Calculated properties

Calculations on ScBiAl2O6 (R3) (uniaxially strained by +0.8% along [0001]) with GGA-PBE yield a CBM effective mass of 0.66 mₑ. Calculations on ordered In0.5Ga0.5Se (R3m) with HSEsol yield a calculated minimum direct band gap of 1.010 eV. Calculations on a two-dimensional (2D) nanosheet of InOCl (isotropic in-plane strain of -1.2%) with HSE yield a calculated minimum direct band gap of 4.290 eV. Calculations on Ge7Si (R3) (+1.5% shear strain between [0001] and [1-100]) with DFT-LDA yield a mean nearest-neighbour (NN) spacing of 2.416 Å, a shortest Ge–neighbor distance in the first coordination shell of 2.376 Å and a maximum first-shell bond length around germanium of 2.487 Å. Calculations on LaRhPb3 (I4mm) with WC yield an enthalpy of formation of -0.37 eV/atom. Calculations on HfNbO4 (P-4m2) with RPBE yield an enthalpy of formation of -2.75 eV/atom. Calculations on NbP (I41md) with WC (remark: without LO-TO splitting) yield a highest Γ-point phonon frequency of 392 cm^-1. In the lab, it shows a highest zone-centre phonon of 389.2 cm⁻¹ (non-centrosymmetric body-centred tetragonal (NbAs type), single crystal, 300 K, polarized micro-Raman). With GGA-PBEsol, we obtain for PrAu2Al2 (P4/nmm) (-1.5% biaxial strain in the (110) plane) a magnetic moment of 0.46 Bohr magnetons per atom.